Calculated properties

Compound & Space group & System & Method & Remark & Result & measured \\
\hline
TlSe-type InGaSe2 & I4/mcm & started as I4/mcm & r2SCAN & - & lattice constant a 8.121 Å; lattice constant c 6.328 Å; density 5.451 g/cm³; mean distance to the nearest neighbour 2.615 Å; shortest distance from Ga to another atom 2.432 Å & a = 8.051, c = 6.317 Å (X-ray diffraction) \\
CsMoSO6 & P312 & - & HSE06 & doubtful: it includes the strain energy of another functional's geometry & energy of formation -1.5 eV per atom & - \\
MnCo2Sn & Fm-3m & - & PBEsol & - & lattice constant a 5.900 Å; density 9.426 g/cm³; mean distance to the nearest neighbour 2.555 Å; shortest distance from Mn to its first shell of neighbours 2.555 Å; longest distance from Mn to its first shell of neighbours 2.555 Å & a = 5.991 Å (D0_3) \\
ordered Hf0.5Zr0.5SnS4 & C2/m, No. 12 & (001) biaxial strain, ε = -1.2% & PBEsol & doubtful: the gap is so narrow that the bands may be inverted & hole mass (harmonic mean over directions) 0.606 m_e & - \\
Ta2Pd2AlIn & P-4m2 & - & LDA & - & calculated band gap 0.3 eV & - \\
ordered Ge0.5Sn0.5S0.5Te0.5 & P2/m, No. 10 & - & PET-OMAD-S (machine-learned potential) & - & bulk modulus 57 GPa & - \\
BaAgZn2 & R-3m & - & vdW-DF-C09 & - & energy of formation -0.2 eV per atom & - \\
CsAs4N3O6 & P6/mmm, No. 191 & under +1.8% shear between [1-100] and [11-20] & HSE06 & - & calculated smallest direct gap 4.464 eV; energy relative to the unstrained cell 0.706 meV/atom; shear stress 0.709 GPa & - \\
Sr2CrTaO6 & P4/mbm & - & HSE06 & not the ground state & net moment 0.3 μB per atom & - \\
Ca3HfTiMnO9 & P3m1, No. 156 & - & PBEsol & doubtful & hole mass (harmonic mean over directions) 3.212 m_e & - \\
tetragonal Nb4N3 & - & - & PBEsol & - & density of states within about 0.2 eV of the Fermi level 0.408 states/eV per atom & - \\
BaRa2Ga3Si3H3 & R3 & - & r2SCAN & - & volume 22 Å³ per atom & - \\
Ir3AlB & R-3m, No. 166 & - & r2SCAN & - & volume 14 Å³ per atom & - \\
TaCo & R-3m & - & r2SCAN & - & density of states within about 0.2 eV of the Fermi level 0.858 states/eV per atom; mean Fermi velocity 4.337 10⁵ m/s; spin polarisation near the Fermi level -11.59 %; largest spin moment on one atom 1.632 μB; energy relative to the Pnma structure 392.4 meV/atom & - \\
K2NiBr4 & I4/mmm, No. 139 & - & PBEsol & - & net moment 0.1 μB per atom & - \\
In3GaAl2Sb6 & Cm, No. 8 & Cm configuration, 50% heteroatomic pairs & r2SCAN & - & energy relative to the Pm order 0.129 meV/atom & - \\
trinickel boride & I-42m, No. 121 & fixed Fe3B cell & r2SCAN & - & density of states within about 0.4 eV of the Fermi level 0.899 states/eV per atom & - \\
CaSnCd2O4 & Pm, No. 6 & - & HSE06 & - & calculated band gap 0.6 eV & - \\
Co4Pt5Cd & P4/mmm, No. 123 & - & PBEsol & - & elastic constant C11 421.2 GPa; elastic constant C12 103.4 GPa; elastic constant C13 175.4 GPa; elastic constant C33 312.5 GPa; elastic constant C44 104.0 GPa; Poisson's ratio (Hill average) 0.312 & - \\
Cd6S5Se & C222, No. 21 & - & PBEsol & - & hole mass (harmonic mean over directions) 0.247 m_e & - \\
ordered CdS0.8Se0.2 & I4/m, No. 87 & - & HSE03 & - & calculated smallest direct gap 1.131 eV; median energy of the optical transitions 5.155 eV & - \\
Rb2LiCrI6 & P-3m1, No. 164 & - & AM05 & - & largest spin moment on one atom 2.994 μB & - \\
FePtCo14 & Amm2, No. 38 & - & PET-OMat-S (machine-learned potential) & without LO-TO splitting & top optical phonon 296 cm⁻¹ & - \\
MnTe & I4/m & on the lattice of NiTe & PBEsol+DMFT & - & largest lasting moment of a d shell in the paramagnet 3.275 μB; largest instantaneous moment of a d shell 3.476 μB & - \\
K2TeBr4I2 & C2/m & -1% biaxial strain in the (010) plane & PET-MAD-S 1.6+D3(BJ) (machine-learned potential) & - & volume 36 Å³ per atom & - \\
C10H8BrN3O2 & P21/m & -1% biaxial strain in the (001) plane & r²SCAN+D3(BJ) & doubtful: the k-points may have missed a band edge, or a crossing of bands & hole mass (harmonic mean over directions) 4.709 m_e & - \\
Ce2Ir3PdSi4 & P-4m2, No. 115 & - & PBEsol & doubtful: the average over energy may be far from the value at the Fermi level itself, and can even change the other way & density of states within about 0.2 eV of the Fermi level 1.047 states/eV per atom & - \\
HfAuSiAs & P4/nmm & - & MACE-MPA-0 (machine-learned potential) & - & lowest optical phonon at the zone centre (negative if imaginary) -58.23 cm⁻¹ & - \\
SrGaAlS4 & P4/nbm, No. 125 & - & evGW@r²SCAN & - & calculated smallest direct gap 5.290 eV & - \\
Zr2TiMoN4 & P2/m, No. 10 & (100) biaxial strain, ε = +3% & PET-MAD-S 1.6 (machine-learned potential) & - & energy relative to the unstrained cell 21.34 meV/atom; mean in-plane stress, positive in tension 10.55 GPa & - \\
Pd3Ga2 & P-3m1, No. 164 & - & PET-MAD-S 1.6 (machine-learned potential) & - & lowest optical phonon at the zone centre (negative if imaginary) 97.12 cm⁻¹ & - \\
MnCoAl2 & P4/mmm, No. 123 & - & PBEsol & - & density 5.914 g/cm³; mean distance to the nearest neighbour 2.483 Å; lattice constant a 4.064 Å; lattice constant c 2.853 Å; mean distance from the Al site to its 12 nearest neighbours 2.610 Å & - \\